According to r²SCAN, initial state alone, AlGa$_2$Se$_2$S$_2$ (space group P$\bar{3}$m1, No. 164) (element: S) has a mean initial-state S 2p3/2 core-level binding energy of 159.78 eV and a largest initial-state S 2p3/2 core-level shift between any two sites of 0.98 eV. According to r2SCAN, PtCd (space group P213) has an enthalpy of formation of -0.26 eV per atom. At the HSE06, as a correction to r²SCAN+rVV10 level, a N$_2$H$_8$ThW$_6$S$_{20}$Br$_8$Cl$_6$(001) slab (space group P$\bar{1}$, No. 2) (against: water) (remark: from the mean of two faces 0.6 eV apart) shows a HSE06 depth of the valence band maximum below the vacuum level of 5.87 eV and an E$_{vac}$ − E$_C$ (HSE06) of 2.84 eV. At the r2SCAN level, Mn$_7$NiO$_{16}$ (space group P2/m, No. 10) shows an enthalpy of formation of -1.85 eV per atom. At the r2SCAN level, PrMg2Ni9 (space group R-3m) shows a lowest energy change on exchanging the positions of two dissimilar atoms of 0.84 eV. In experiments on Ca3V2O8 (trigonal whitlockite-related, R3c), the bulk modulus is 69 GPa (296 K, high-pressure synchrotron powder XRD). According to r2SCAN, tricalcium divanadate (Ca$_3$V$_2$O$_8$) (space group Fddd, No. 70) has a bulk modulus B$_0$ of 86 GPa. At the r2SCAN level, NaBa2ReO6 (space group Fm-3m) shows a calculated energy band gap of 2.35 eV. According to r2SCAN, IrBa$_3$O$_6$ (space group P2$_1$/c, No. 14) has a rigidity modulus of 24 GPa and a Young's modulus of 68 GPa. According to r2SCAN, Ga$_8$In$_3$GdF$_{36}$ (space group P$\bar{3}$, No. 147) (remark: the magnetic order is undecided) has a largest atom-resolved magnetic moment of 6.83 μB, a μ_0M_s of 0.13 T and an energy by which FM order is favored over the best competing order of 0.0 meV per magnetic atom. At the r2SCAN level, Pt$_2$TiLi (space group Fm$\bar{3}$m, No. 225) shows a density ρ of 12.90 g/cm^3, a decomposition energy (negative if stable) of 40 meV per atom, a crystal binding energy relative to isolated atoms of 5.29 eV per atom and a N(E$_F$) of 0.60 per eV per atom. At the r²SCAN+rVV10 level, SF$_8$ (space group C2/c, No. 15) shows a STH binding energy of 0.34 eV, a hole polaron level depth (ε$_{pol}$ − E$_{VBM}$) of 0.67 eV and an activation energy for hole hopping of 0.00 eV. At the r2SCAN level, Pd$_{13}$Mg$_3$Si$_2$ (space group P4/mmm, No. 123) shows an enthalpy of formation of -0.57 eV per atom. At the r2SCAN level, HfTi2TaNbC5 (space group Cm) shows a rigidity modulus of 212 GPa and a Young's modulus of 510 GPa. According to r2SCAN, LaGdUO6 (space group C2/m) has a density ρ of 8.42 g/cm^3, a decomposition energy (negative if stable) of 11 meV per atom and a crystal binding energy relative to isolated atoms of 7.05 eV per atom. At the PBEsol level, InRhMg (space group F$\bar{4}$3m, No. 216) shows a magnetic moment of 0.00 μB per atom. At the HSE06 level, Ta$_4$Ba$_5$O$_{15}$ (space group P$\bar{3}$m1, No. 164) shows a magnetic moment of 0.00 μB per atom. According to r2SCAN, Co$_2$FeSi$_3$ (space group P2$_1$2$_1$2$_1$, No. 19) has a mean atomic volume of 10.7 Å³ per atom. According to r²SCAN+rVV10, Ba$_2$Ge$_3$Si (space group Pnma, No. 62) has an ECS flatness of 1, a Wulff area fraction of the main facet family of 24 %, an average surface energy γ$_{avg}$ of the Wulff particle of 0.63 J/m², a formation energy of a 5-nanometer particle of -0.443 eV per atom and a Wulff shape sphericity Ψ of 0.95. According to r2SCAN, AlBeZnLiS$_4$ (space group Pc, No. 7) has a STH binding energy of 0.16 eV and a hole polaron level depth (ε$_{pol}$ − E$_{VBM}$) of 1.09 eV. At the r2SCAN level, Ni2Pd4Pt3 (space group I4/mmm) shows a largest atom-resolved magnetic moment of 1.06 μB, a μ_0M_s of 0.43 T, a spin polarization ratio at the Fermi energy (absolute value) of 62 % and an energy by which FM order is favored over the best competing order of 15 meV per magnetic atom. According to r2SCAN, Al$_2$BeSiN$_4$ (space group Pna2$_1$, No. 33) has a magnetic moment of 0.00 μB per atom. According to r2SCAN, ScGa7N8 (space group Cm) has a density ρ of 5.70 g/cm^3, a decomposition energy (negative if stable) of 71 meV per atom and a crystal binding energy relative to isolated atoms of 4.66 eV per atom. According to r2SCAN, zirconium diarsenide (ZrAs$_2$) (space group I4/mcm, No. 140) has a bulk modulus B$_0$ of 116 GPa. According to HSE06, CaCu2O4 (space group Ccce) has a calculated energy band gap of 2.38 eV.